Calculated properties

CaHfP2O8 in C2/m, #12
functional: r2SCAN
volume: 13.1 Å³ per atom

Sn6Cu23 in Fm-3m, #225
functional: r2SCAN
volume: 14.1 Å³ per atom

TlNbTi2 in Cmcm, #63
functional: r2SCAN
volume: 18.3 Å³ per atom

Cr4Cu3LaO12 in Im-3, #204
functional: r2SCAN
volume: 9.7 Å³ per atom

Cd2HgCa in Cmcm, #63
functional: r2SCAN
volume: 24.4 Å³ per atom

CuDyOSe in P4/nmm, #129
functional: r2SCAN
volume: 16.3 Å³ per atom

Ge3TeSe2 in Cmc2_1, #36
functional: HSE06+D3
volume: 23.9 Å³ per atom

VNiLiO4 in P4_322, #95
functional: r2SCAN+U
volume: 9.8 Å³ per atom

AlInCd4Hf4 in Cmmm, #65, spin-unpolarized
functional: r2SCAN+rVV10
volume: 20.1 Å³ per atom

CdGe2O5 in P-1
functional: HSE06
volume: 11.3 Å³ per atom

Hf3Nb2Ga3 in P63/mcm
functional: r2SCAN
volume: 18.4 Å³ per atom
observed: volume 18.30 Å³/atom (diffraction)

VSe2Br2 in P-1, #2
functional: r2SCAN+rVV10
volume: 25.1 Å³ per atom

IrMgNd4 in F-43m, #216
functional: PBEsol
volume: 28.4 Å³ per atom

In23Sc8Ca in P4/mmm, #123
functional: r2SCAN
volume: 22.9 Å³ per atom

MoGeAs in C2/m, #12
functional: r2SCAN
volume: 16.9 Å³ per atom

Ag2CO3 in P31c, #159
functional: HSE06
volume: 13.7 Å³ per atom
observed: Ag2CO3 (P21/m): volume 12.57 Å³/atom (diffraction)

Ge3As2Se6 in R-3m, #166
functional: vdW-DF-cx
volume: 22.1 Å³ per atom

RuMg3Sc2 in P4/mmm, #123
functional: r2SCAN
volume: 20.9 Å³ per atom

TiSc2N3 in I4/mmm, #139
functional: r2SCAN
volume: 10.7 Å³ per atom

Cd4Ag7KSi4S16 in P1, #1
functional: r2SCANh
volume: 22.8 Å³ per atom

Ca23PdZr4O32 in Cmmm
functional: r2SCAN0
volume: 14.2 Å³ per atom

TaSi in Immm
functional: r2SCAN
volume: 16.4 Å³ per atom

Sc4Ni3Ir in Im-3m
functional: r2SCAN
volume: 15.9 Å³ per atom

SnHgAg2SeS3 in Cm, #8
functional: r2SCAN+rVV10
volume: 25.0 Å³ per atom